ErMn2Ge2 (I4/mmm): theory against experiment

Lattice constant c
- calculated, DFT-PBEsol: 10.65 Å
- expt.: 10.791 Å (293 K, powder diffraction)
- expt.: 10.845 Å (CeAl2Ga2 type)

Lattice constant a
- calculated, DFT-PBEsol: 3.886 Å
- expt.: 3.973 Å (ThCr2Si2 type, powder, X-ray diffraction)
- expt.: 3.977 Å (CeAl2Ga2 type)
- expt.: 3.948 Å (293 K, powder diffraction)
- expt.: 3.965 Å (polycrystal, 300 K, powder X-ray diffraction)